First-principles data

## cubic HRu [No. 225], (110) surface, 11.2 Å film
DFT (LDA) results
average DOS within approximately ±0.2 eV of the Fermi level: 0.717 states/eV per atom

## zircon-type LuO4V, (100) surface, 10.5 Å film
DFT-r2SCAN results
calculated smallest valence-to-conduction band gap at the same k-point: 3.228 eV
measured: bulk LuO4V (I41/amd): band gap = 3.79 eV (normal-incidence reflectance maximum)